DFT results

GaAl2N3 in P3m1, no. 156, carbon incorporated on the nitrogen sublattice (C_N) (site 2 of 6), 16.7% C substitution | PBE0 | computed widest gap near the Fermi level: 2.041 eV | computed gap between filled and empty levels: 0.000 eV [observed: GaAl2N3 (alloy, P63mc): band gap = 4.87 eV (film, optical transmittance and reflectance)]
Ba3In2O6 in I4/mmm, (101) surface, 12.4 Å film | vdW-DF2 | ionization potential: 4.51 eV
beta-Ge3N4 in P63/m, (0001) surface, 4.7 Å film | PBE | electron affinity: 5.77 eV
NbAs in P-6m2, W substituting for Nb, 1 in 18 | PBE | density of states within about 0.4 eV of the Fermi level: 0.275 states/eV per atom
InGa5As6 in Pm, no. 6, silicon incorporated on the arsenic sublattice (Si_As) (site 2 of 6), 1 of 24 replaced | PBEsol | lattice constant a: 7.018 Å | lattice constant b: 4.041 Å | lattice constant c: 9.928 Å | mean distance from the doped site to its 4 nearest neighbours: 2.388 Å | change in volume per atom: -0.196 %
ordered Hf0.5Ti0.5WO4 in Cmmm, no. 65 | PBEsol | lowest optical phonon at the zone centre (negative if imaginary): -200.0 cm⁻¹
Sr4Al3InSn4 in P3m1 | r2SCAN | volume: 29.5 Å³ per atom
Sn2AsBr in Pmn21 | rev-vdW-DF2 | lowest optical phonon at the zone centre (negative if imaginary): 30.29 cm⁻¹